Calculated properties

MgZn₂BeS₄ [Pc] was studied in DFT-r2SCAN, where its ΔHf equals -1.2 eV/atom. gallium sesquisulfide [Imm2] was studied in DFT-r2SCAN, where its ΔHf equals -0.8 eV/atom. In experiments on Ga2S3 (Cc), the formation enthalpy is -516.3 kJ/mol (298 K). TlAl₃N₄ [Pmn2₁] was studied in DFT-r2SCAN, where its mass per unit volume equals 5.99 g cm⁻³ and its E_coh equals 4.97 eV/atom. The (12-32) surface of Ba2Pd3Ag8Cd6 [R-3m] was studied in DFT-r2SCAN, where its surface formation energy equals 0.8 J/m2. Within r2SCAN+D4, Pt₃Cu₂B [Cmcm] is found to have a theoretical band-gap energy of 0.0 eV. Within DFT-r2SCAN, NaMg₁₅Hf₁₅VB₆₄ [P6/mmm] (remark: the magnetic order is undecided) is found to have a max. atomic moment of 0.75 Bohr magnetons, a magnetic polarization J of 0.01 T and an abs((N_↑ − N_↓)/(N_↑ + N_↓)) at EF of 0.00 %. Within DFT-HSE06, MgCdHfO₄ [P4₁22] is found to have a theoretical direct band gap of 4.50 eV. Within DFT-r2SCAN, Ti₉Si₁₂Se₂S [I4̄m2] is found to have a particle elongation (Gibbs–Wulff construction) of 1, a flatness of the Wulff construction of 8.74, a relative area of the most exposed facet family in the Wulff construction of 81 %, a Wulff-averaged surface energy of 0.43 J/m2 and a Wulff crystal sphericity of 0.47. The (1 1 0) surface of Mg₂NiF₆ [P4₂/mnm] was studied in the study of adsorption in HSE06+D4 (starting from r2SCAN's structures), where its HSE06-D4 adsorption energy of CO equals -0.76 eV. Within r2SCAN+U, Cs₄Mo₄(TeO₄)(SO₄)₇ [P3] is found to have a bulk modulus B0 of 26 GPa. Within r2SCAN+rVV10, MgHg3S4 [I-42m] is found to have a hydrogenic donor ionization energy ED of 5.9 meV, an orbit radius of a donor electron in the hydrogenic model of 75.6 angstrom and a static relative permittivity εr screening a point charge of 16.3. Within a Pourbaix diagram (r2SCAN, with tabulated energies of ions and oxides), cobalt monoboride [Pnma] (pH: 7) is found to have a Pourbaix decomposition energy at pH 7 and 0 V of 1.27 eV/atom, a fraction of atoms, not counting oxygen and hydrogen, that pass into solution or the gas phase at pH 7 and a potential of 0 V of 100 % and a volume of O-bearing solid corrosion products normalized to the volume of material consumed (pH 7, 0 V) of 0.0. The (1 0 0) surface of Y₅Ag₂ [C2/c] was studied in DFT-r2SCAN, where its surface formation energy equals 1.1 J/m2. Within DFT-r2SCAN, L10 PdZn [P4/mmm] is found to have a mass per unit volume of 10.25 g cm⁻³, a decomposition energy ΔEd (compound minus competing phases) of -69 meV/atom, an E_coh of 3.38 eV/atom and a density of states at the Fermi level of 0.20 per eV per atom. Within DFT-r2SCAN, MnCo [P4/nmm] is found to have a bulk modulus B0 of 132 GPa. Within r2SCAN+rVV10, Na₇AgTe₄ [P4̄3m] is found to have a ΔHf of -1.0 eV/atom.